DFT results

As measured, SnSe2 (P-3m1) has a volume of 25.64 Å³/atom (diffraction). PBE+D3(BJ) predicts that tin diselenide (Fd-3m, #227) has a volume per atom of 27 Å^3/atom.
Experiment gives LiAlO2 (P41212) a volume of 10.52 Å³/atom (diffraction). rigid-ion Morse (force field) predicts that tetragonal γ-lithium aluminum oxide has a volume per atom of 10 Å^3/atom.